When tetradymite-type Bi2SeTe2 [R-3m, no. 166] is calculated with r2SCAN+rVV10, the volume is 33 Å³ per atom.
We ran r2SCAN meta-GGA on GaO6Sr2Ta [I4/m, no. 87] and found that its volume is 12 Å³ per atom. Measurements on it find a volume of 12.27 Å³/atom (298 K, diffraction).
We ran r2SCAN meta-GGA on Be3IrSi2Ti3 [P-62m, no. 189] and found that its volume is 13 Å³ per atom.
When GaZr3 [Pm-3m, no. 221] is calculated with r2SCAN meta-GGA, the volume is 20 Å³ per atom.
When Mo2N2Sr [R-3m, no. 166] is calculated with DFT (PBEsol), the volume is 13 Å³ per atom.
When AgScSe2 [P-42_1m, no. 113] is calculated with r2SCAN meta-GGA, the volume is 22 Å³ per atom.
When Br3Cl3Ge2Pb [P3, no. 143] is calculated with optB86b-vdW, the volume is 28 Å³ per atom.
We ran r2SCAN meta-GGA on AlGaSb2 [P3m1, no. 156] and found that its volume is 29 Å³ per atom.
When AsH2LaNi [P-6m2, no. 187] is calculated with r2SCAN meta-GGA, the volume is 13 Å³ per atom.
We ran r2SCAN meta-GGA on S5V2 [C2/m, no. 12] and found that its volume is 20 Å³ per atom.
When BaN2Si [P4_12_12, no. 92] is calculated with r2SCAN meta-GGA, the volume is 15 Å³ per atom. Experiment gives BaN2Si (Cmce) a volume of 15.09 Å³/atom (150 K, diffraction).
We ran r2SCAN+rVV10 on Bi2LaO3 [P-3m1, no. 164] and found that its volume is 21 Å³ per atom.